DFT results

Formula, Space group, Method, Remark, Result, lab value
Ba2NiTeO6, R-3m, r2SCAN meta-GGA, -, calculated minimum vertical gap between the valence and conduction bands 2.34 eV; calculated band gap in the presence of spin-orbit coupling 2.33 eV, -
TaBiSr2O6, C2/m, r2SCAN meta-GGA, -, calculated minimum vertical gap between the valence and conduction bands 2.87 eV, -
Tb2CF2, P-3m1, HSE06 hybrid DFT, 4f levels left out, calculated minimum vertical gap between the valence and conduction bands 1.98 eV, -
Li2SrGeO4, I-42m, HSE06 hybrid DFT, -, calculated minimum vertical gap between the valence and conduction bands 6.11 eV; calculated band gap in the presence of spin-orbit coupling 6.04 eV, -
BeZn3Se4, P-43m, HSE06 hybrid DFT, -, calculated minimum vertical gap between the valence and conduction bands 2.93 eV; calculated band gap in the presence of spin-orbit coupling 2.79 eV; density 5.03 g/cc; decomposition energy (negative if stable) 21 meV atom⁻¹, -
In4Ba3O9, R32, r²SCAN0, -, calculated minimum vertical gap between the valence and conduction bands 4.32 eV; density 6.98 g/cc; decomposition energy (negative if stable) 17 meV atom⁻¹, -
rhombohedral GeSe, -, r²SCAN+rVV10, -, calculated minimum vertical gap between the valence and conduction bands 0.52 eV, "GeSe (orthorhombic layered, Pnma): smallest direct gap = 1.21 eV (300 K, photoreflectance)"
SrCaCuP2O8, P-1, r²SCAN+U, -, calculated minimum vertical gap between the valence and conduction bands 1.94 eV; calculated band gap in the presence of spin-orbit coupling 1.93 eV, -
Nb2MgO6, Pnma, HSE06 hybrid DFT, -, calculated minimum vertical gap between the valence and conduction bands 4.62 eV; density 4.92 g/cc; decomposition energy (negative if stable) 87 meV atom⁻¹, "Nb2MgO6 (Pbcn): optical gap = 4.2 eV (single crystal, 15 K, optical absorption edge); Nb2MgO6 (columbite, Pbcn): density = 5.04 g/cm³"
Ca2GeO4, Cmcm, r²SCAN0, -, calculated minimum vertical gap between the valence and conduction bands 6.39 eV; density 3.72 g/cc; decomposition energy (negative if stable) 59 meV atom⁻¹, Ca2GeO4 (α): density = 3.62 g/cm³
Sn2Li2Se3, R-3m, HSE06 hybrid DFT, -, calculated minimum vertical gap between the valence and conduction bands 0.75 eV, -
In2CuSe3I, Cm, HSE06 hybrid DFT, -, calculated minimum vertical gap between the valence and conduction bands 1.25 eV; calculated band gap in the presence of spin-orbit coupling 1.18 eV, -
AlAgCs2Cl6, Fm-3m, HSE06 hybrid DFT, -, calculated minimum vertical gap between the valence and conduction bands 3.77 eV; calculated band gap in the presence of spin-orbit coupling 3.74 eV, -
pyrite-type CdSe2, Pa-3, HSE06 hybrid DFT, -, calculated minimum vertical gap between the valence and conduction bands 1.72 eV, -
SmCsTe2, P6_3/mmc, HSE06 hybrid DFT, 4f levels left out, calculated minimum vertical gap between the valence and conduction bands 2.70 eV; calculated band gap in the presence of spin-orbit coupling 1.64 eV, -
FeMg6O8, Fm-3m, HSE06 hybrid DFT, -, calculated minimum vertical gap between the valence and conduction bands 1.55 eV, -
cubic Ca2Si, -, HSE06 hybrid DFT, -, calculated minimum vertical gap between the valence and conduction bands 1.06 eV, Ca2Si (Pnma): band gap = 0.9 eV (298 K)
PdK2C2, P-3m1, HSE06 hybrid DFT, -, calculated minimum vertical gap between the valence and conduction bands 2.31 eV; density 2.86 g/cc; decomposition energy (negative if stable) -5 meV atom⁻¹, "smallest direct gap = 2.55 eV (powder, diffuse reflectance)"
Cs2TiI6, Fm-3m, HSE06 hybrid DFT, -, calculated minimum vertical gap between the valence and conduction bands 1.82 eV, -
Ho4MgS7, C2/m, HSE06 hybrid DFT, 4f levels left out, calculated minimum vertical gap between the valence and conduction bands 2.04 eV, -
GaSiO3, P1, HSE06 hybrid DFT, -, calculated minimum vertical gap between the valence and conduction bands 4.82 eV; density 3.55 g/cc; decomposition energy (negative if stable) 88 meV atom⁻¹, -
Mn2SiS4 olivine, -, HSEsol, -, calculated minimum vertical gap between the valence and conduction bands 2.39 eV; density 3.25 g/cc; decomposition energy (negative if stable) -26 meV atom⁻¹, "Mn2SiS4 (phase not stated): density = 3.17 g/cm³ (orthorhombic, X-ray density)"
GeBrF, Pnma, HSE06 hybrid DFT, -, calculated minimum vertical gap between the valence and conduction bands 4.09 eV, -
beta-Zr2N2S, -, HSE06 hybrid DFT, -, calculated minimum vertical gap between the valence and conduction bands 2.64 eV, -
Tm2Sr3Ge3O12, Ia-3d, HSE06 hybrid DFT, 4f levels left out, calculated minimum vertical gap between the valence and conduction bands 5.08 eV; calculated band gap in the presence of spin-orbit coupling 5.08 eV, -
SnCu2BaS4, P3_121, HSE06 hybrid DFT, -, calculated minimum vertical gap between the valence and conduction bands 1.65 eV, band gap = 1.88 eV (UV-vis diffuse reflectance)
AlBiTeO6, P312, HSE06 hybrid DFT, -, calculated minimum vertical gap between the valence and conduction bands 4.08 eV; density 6.84 g/cc; decomposition energy (negative if stable) -29 meV atom⁻¹, -
SrSiO3, Pm-3m, HSE06 hybrid DFT, -, calculated minimum vertical gap between the valence and conduction bands 5.41 eV, -
FeAl2S4, P-3m1, HSE06 hybrid DFT, -, calculated minimum vertical gap between the valence and conduction bands 2.49 eV, -
SrLu2S4, Pnma, HSE06+D3, -, calculated minimum vertical gap between the valence and conduction bands 2.55 eV; density 5.95 g/cc; decomposition energy (negative if stable) -56 meV atom⁻¹, "density = 5.84 g/cm³ (CaFe2O4 type, X-ray density)"
AgSbTe, Pnma, HSE06 hybrid DFT, -, calculated minimum vertical gap between the valence and conduction bands 0.13 eV, -
SnAu2BaS4, I222, HSE06 hybrid DFT, -, calculated minimum vertical gap between the valence and conduction bands 1.85 eV, -